DFT results

| formula | symmetry | measured | functional | volume per atom [Å³ per atom] |
|---|---|---|---|---|
| YZrB4 | Immm | - | DFT-r2SCAN | 11.2 |
| TlF | P4/nmm | volume = 21.91 Å³/atom (diffraction) | r2SCAN+rVV10 | 20.3 |
| rhombohedral MgCd2ZnO4 | R3m | - | DFT-PBEsol | 13.9 |
| cubic palladium silicide (Pd2Si) | Fm-3m | Pd2Si (P-62m): volume = 13.94 Å³/atom (diffraction) | HISS | 15.1 |